Computed values

Formula	Symmetry	Case	Theory	Remark	Result	measured
YReSi	P4/nmm	-	DFT (r2SCAN)	doubtful: it includes the strain energy of another functional's geometry	formation energy from the elements -0.53 eV per atom	-
ordered In₀.₇₅Ga₀.₂₅Te₀.₂₅Se₀.₇₅	P3m1	uniaxial strain ∥ [11̄00]: -3.6%	PBE+D3(BJ)	-	strain energy 6.325 meV/atom; axial stress under uniaxial loading (tensile positive) -1.911 GPa	-
Al3N2P	P3m1	-	DFT (PBE)	-	D(E) averaged from about 0.4 eV below to about 0.4 eV above E_F 0.062 states/eV per atom	-
potassium trifluorostannate(II)	Pm3̄m	-	DFT (PBE)	-	hole conductivity effective mass (directional harmonic mean) 0.212 m_0	-
Hg3S2Se	C2	-	HSE06@PBE	-	theoretical minimum direct band gap 1.599 eV	-
MnCdTe2	R3m	spins alternating (10-11) planes	DFT (PBEsol)	-	calculated density 5.542 g/cm3; mean distance to the closest neighbouring atom 2.700 Å	-
AgCu₃O₂	R3̄m	-	DFT (PBE)	-	hole conductivity effective mass (directional harmonic mean) 0.592 m_0	-
ordered MoS₁.₂₅Se₀.₇₅	Cm	-	PBE+D3(BJ)	-	lattice parameter a 25.25 Å; b-axis length 3.196 Å; lattice constant c 5.533 Å; calculated density 5.955 g/cm3; mean distance to the closest neighbouring atom 2.431 Å; conventional unit-cell parameter β 102.6 °	-
Ge₂Si	I4/mmm	-	DFT (PBE)	-	D(E) averaged from about 0.2 eV below to about 0.2 eV above E_F 0.440 states/eV per atom; average Fermi velocity 11.12 10⁵ m/s; relative energy E_rel (reference: Imm2 structure) 385.4 meV/atom	-
stannous sulfide	P6₃mc	at the lattice parameters of PbS	r2SCAN+rVV10	without LO-TO splitting	highest optical phonon frequency at Γ 247 cm⁻¹	-
YGaAlN3	I4mm	-	SevenNet-0+D3(BJ) (machine-learned potential)	-	formation energy from the elements -0.99 eV per atom	-
ordered Al₀.₇₅In₀.₂₅As	P4̄3m	under uniaxial strain of +1% in the [110] direction, other dimensions fixed	DFT (PBE)	-	strain energy 0.854 meV/atom; axial stress under uniaxial loading (tensile positive) 1.123 GPa	-
CsRbGeI6	F-43m	on the lattice of CsRbSnI6	DFT (PBEsol)	-	theoretical band gap 0.00 eV	-
ordered W₀.₇₅Mo₀.₂₅S₂	Imm2	-	rev-vdW-DF2	-	theoretical band gap 0.80 eV	W0.75Mo0.25S2 (alloy, P63/mmc): optical gap = 1.9 eV (1 layer, reflectance contrast at room temperature)
LaAgOTe	P3m1	-	DFT (PBEsol)	doubtful: it includes the strain energy of another functional's geometry	formation energy from the elements -1.48 eV per atom	-
WSeTe	P6̄m2	(0001) biaxial strain, ε = +1%	vdW-DF-cx	-	average electron effective mass 0.46 m_0	-
spinel zinc rhodate	-	+2% biaxial strain in (001), no Poisson relaxation	DFT (PBE)	-	mean distance to the closest neighbouring atom 2.074 Å; smallest first-neighbour distance of rhodium 2.078 Å; longest center-to-vertex distance in the Rh coordination polyhedron 2.086 Å	-
ordered Ga₀.₅Al₀.₅P	P3m1	-	DFT (PBE)	-	hardness (Vickers, empirical estimate) 7.225 GPa; polycrystalline shear wave velocity 3.894 km s⁻¹; Debye temperature derived from elastic moduli 467.4 K	-
zirconium(IV) oxide	P4₂/nmc	-	DFT-LDA	-	theoretical band gap 3.88 eV	band gap = 5.8 eV (tetragonal)
BaPbSn₂O₆	P4/mmm	-	AM05	-	theoretical band gap 0.57 eV	-
W2S3Se	-	sheet	PBE+SOC	doubtful	conduction band minimum below the vacuum level 3.95 eV	-
Hg3SeTe2	C222	-	HSE06+D3(BJ)	-	theoretical band gap 0.00 eV	-
hafnium(IV) carbide	P3m1	-	r2SCAN+rVV10	doubtful: it includes the strain energy of another functional's geometry	formation energy from the elements 0.29 eV per atom	HfC (fcc metal sublattice, Fm-3m): formation enthalpy = -208 kJ/mol (298 K)
Ba₃V₂IrO₉	P6₃/mmc	-	PBE+U	-	magnetic moment 0.00 μB per atom	-
PbSi4C5	R3m	-	DFT (PBE)	doubtful: the gap is so narrow that the bands may be inverted	hole conductivity effective mass (directional harmonic mean) 0.623 m_0	-
PbSiSe₃	R3m	-	DFT-LDA	doubtful: it includes the strain energy of another functional's geometry	formation energy from the elements -0.29 eV per atom	-
barium dioxide	Pnma	pressure: 4.5 GPa	HSE06@PBE	-	theoretical band gap 5.38 eV	-
TiSi₂C₂Sn	P3m1	-	rev-vdW-DF2	-	magnetic moment 0.04 μB per atom	-
Na₄CrO₄	P1̄	-	PBE+U	-	theoretical gap between occupied and unoccupied bands at the sampled k-points (may overestimate the band gap, reported as 0 below 0.1 eV) 1.93 eV	-
Co₂Ag₃Al	P2/m	-	DFT (PBEsol)	-	volume per atom 14.1 Å3/atom	-
LuAuPF	R3m	-	PET-MAD-S 1.6 (machine-learned potential)	without LO-TO splitting	highest optical phonon frequency at Γ 349 cm⁻¹	-
Cs₃AgO	P6₃/mmc	(101̄0) biaxial strain, ε = -1%	DFT-LDA	doubtful	hole conductivity effective mass (directional harmonic mean) 6.091 m_0	-